Simulation summary

Q: What does GGA-PBE give for Zr2TiSiO8 (space group Cmmm)?
A: The directional harmonic mean hole mass ⟨1/mh*⟩⁻¹ is 2.056 m0.

Task: estimate the GGA-PBEsol result for a two-dimensional (2D) nanosheet of NiO2 (biaxial in-plane strain ε = +1.5%).
Answer: ⟨dNN⟩ 1.872 Å, thickness between the outermost atoms 1.833 Å, shortest Ni nearest-neighbour distance 1.872 Å and maximum distance from Ni to its first-shell neighbors 1.872 Å

Q: What does MACE-MPA-0 (machine-learned potential) give for Ge2HfTiO6 (space group Amm2) (remark: without LO-TO splitting)?
A: The top zone-centre optical mode is 656 1/cm.

Task: estimate the GGA-PBE result for Ge3HfO8 (space group Immm) (-0.75% uniaxial strain along [010]).
Answer: V/N 10.6 Å³ per atom

Q: What does GGA-PBE give for CdZnO2 (space group P3m1)?
A: The elastic stiffness constant C44 is 19.96 GPa, the Poisson's ratio from the Hill-averaged bulk and shear moduli is 0.386, the aggregate compressional wave velocity VP is 4.781 km/s, the aggregate shear-wave velocity VS is 2.059 km/s and the Debye temperature (elastic) is 282.8 K.

Task: estimate the SevenNet-l3i5 (machine-learned potential) result for zinc-blende CdS (space group F-43m).
Answer: bulk elastic modulus 53 GPa
Experiment gives CdS (P63mc) a bulk modulus of 64.3 GPa.

Q: What does HSE06@PBE give for C (space group Fd-3m)?
A: The calculated VBM–CBM gap is 5.27 eV.
As measured, C (Fd-3m) has a band gap of 5.5 eV (diamond, bulk).

Q: What does GW (G₀W₀@PBE) give for NaZnP (space group P4/nmm)?
A: The calculated smallest valence-to-conduction band gap at the same k-point is 1.656 eV.

Task: estimate the GGA-PBEsol result for NaMg14V (space group P-6m2).
Answer: V/N 22.3 Å³ per atom

Q: What does r²SCAN+rVV10 give for PbTi2HfO6 (space group P4/mmm) (remark: doubtful: it includes the strain energy of another functional's geometry)?
A: The enthalpy of formation is -2.58 eV atom⁻¹.

Q: What does PBE+D3(BJ) give for trigonal Se ([0001] axis strained uniaxially by -1%)?
A: The V/N is 24.2 Å³ per atom.
In experiments on unstrained Se (P3221), the volume is 27.10 Å³/atom (diffraction).

Q: What does GGA-PBE give for AgInPCl (space group P-6m2) (pressure: 6 GPa)?
A: The relative volume change is -10.89 %.

Task: estimate the PET-OMat-S (machine-learned potential) result for IrCoNiSi6 (space group I4mm).
Answer: shear modulus (VRH average) 46.06 GPa, E_VRH 125.7 GPa, elastic stiffness constant C11 218.3 GPa, elastic stiffness constant C12 98.15 GPa, elastic stiffness constant C13 139.8 GPa and elastic stiffness constant C33 212.3 GPa

Q: What does WC give for WZrSSe3 (space group P3m1) (on the lattice of WMoSSe3)?
A: The DOS within ~0.2 eV of EF is 0.401 states/eV per atom.

Q: What does GGA-PBEsol give for CuAlS2 (space group P6_3/mmc) (remark: without LO-TO splitting)?
A: The top zone-centre optical mode is 498 1/cm.
As measured, CuAlS2 (I-42d) has a highest zone-centre phonon of 446 cm⁻¹ (single crystal, 300 K, Raman scattering).

Task: estimate the PET-OMAD-S+D3(BJ) (machine-learned potential) result for beta-LiAsSe2.
Answer: V/N 19.2 Å³ per atom
Measurements on it find a volume of 21.74 Å³/atom (100 K, diffraction).